First-principles data

Hg7SeSTe5 (space group Cm) by MACE-MPA-0+D3(BJ) (machine-learned potential) -> volume 33 A^3/atom
AgBP2S6 (space group C2) by rVV10 -> volume 21 A^3/atom
B6N3AsP2 (space group Cm) by GFN1-xTB (tight binding) -> volume 9 A^3/atom
Ni3Cu (space group C2/m) by PBEsol -> volume 11 A^3/atom
Rb4CaCd3Cl12 (space group Im-3m) by SevenNet-l3i5+D3(BJ) (machine-learned potential) -> volume 29 A^3/atom
ReRu (space group R-3m) by PET-OMAD-S (machine-learned potential) -> volume 14 A^3/atom
Cu2Sb-type MnAlGe (space group P4/nmm) by SevenNet-0 (machine-learned potential) -> volume 15 A^3/atom; vs experiment: volume = 15.15 Å³/atom (diffraction)
VSnS2Se2 (space group Pm) by PBE+D3(BJ) -> volume 21 A^3/atom
ordered Mg0.75Zn0.25Se (space group Cmmm) by PET-OMAD-S (machine-learned potential) -> volume 20 A^3/atom
orthorhombic tungsten diphosphide by PBEsol -> volume 14 A^3/atom; vs experiment: volume = 14.64 Å³/atom (diffraction)
TiNbSi4 (space group F222) by MACE-MPA-0 (machine-learned potential) -> volume 14 A^3/atom
low quartz (silica) by rigid-ion Morse (force field) -> volume 13 A^3/atom; vs experiment: volume = 12.58 Å³/atom (diffraction)
HfZrTiGeO8 (space group P2) by PBE -> volume 13 A^3/atom
WC-type NbN (space group P-6m2) by PET-OMAD-S (machine-learned potential) -> volume 11 A^3/atom; vs experiment: volume = 10.44 Å³/atom (diffraction)
Tl3SbS4 (space group I-43m) by PET-MAD-S 1.6 (machine-learned potential) -> volume 29 A^3/atom; vs experiment: Tl3SbS4 (P1): volume = 27.74 Å³/atom (diffraction)
1T-tin disulfide by LDA -> volume 22 A^3/atom